r²SCAN+rVV10 gives TlCuFe2S4 (Fmm2) a density of 4.17 g/cm³, an energy above competing phases of 109 meV/atom and a cohesive energy of 4.02 eV/atom.

r²SCAN predicts that BiCu2Pd4O8 (I4/mmm) has a density of 6.82 g/cm³, an energy above competing phases of 34 meV/atom and a cohesive energy of 4.03 eV/atom.

HSE predicts that Bi3GaPoTe4 (P3m1) has a computed band gap of 0.5 eV.

r²SCAN gives Pa2Pt5In4 (R3m) a volume of 21 Å³ per atom.

r²SCAN gives Pb2SnTaSe2 (P-6m2) a volume of 26 Å³ per atom.

G₀W₀@r²SCAN gives Mg(ClO4)2·4H2O (C2/m) a computed least direct gap by G0W0 with spin-orbit coupling of 9.83 eV and a computed excess of the least direct gap over the band gap by G0W0 with spin-orbit coupling of 0.05 eV.

r²SCAN gives Ti4FeSi3 (I4/mcm) a formation energy of -0.7 eV per atom.

r²SCAN+rVV10 predicts that NaGeBr3 (Cmc21) has a volume of 28 Å³ per atom.

r²SCAN+rVV10 gives K3OBr (Pm-3m) a magnetic moment of 0.0 μB per atom.

r²SCAN predicts that wadeite-type K2Si4O9 has a density of 3.08 g/cm³, an energy above competing phases of -6 meV/atom and a cohesive energy of 5.93 eV/atom. As measured, K2Si4O9 (phase not stated) has a density of 2.335 g/cm³.

G₀W₀@r²SCAN gives CsRbCaSi4 (P21/m) (start: r²SCAN) a least direct gap by G0W0 from r2SCAN of 2.63 eV and an excess of the least direct gap over the band gap by G0W0 from r2SCAN of 0.12 eV.

r²SCAN+rVV10 gives CrSBr (F-43m) a largest atomic moment of 2.81 μB, a magnetisation of 0.53 T and a lead of parallel spins over the best other order of 1 meV per magnetic atom. As measured, CrSBr (orthorhombic FeOCl-type, Pmmn) has an ordered moment of 3.09 μB (for Cr, 1.8 K, neutron powder diffraction). As measured, CrSBr (orthorhombic layered van der Waals, Pmmn) has a saturation moment per atom of 0.9167 μB (single crystal, in a saturating field, magnetization).

r²SCAN gives RbFe4S5 (C2/m) a magnetic moment of 0.0 μB per atom.

r²SCAN+rVV10 predicts that InAl4As5 (I-4) has a volume of 24 Å³ per atom.

r²SCAN gives BaGaSi (P-6m2) a volume of 27 Å³ per atom.

r²SCAN+rVV10 predicts that TlCl (Pnma) has a density of 6.74 g/cm³, an energy above competing phases of 18 meV/atom and a cohesive energy of 3.03 eV/atom. As measured, TlCl (Pm-3m) has a density of 7.004 g/cm³ (303 K) and a cohesive energy of 508 kJ/mol (heats of formation).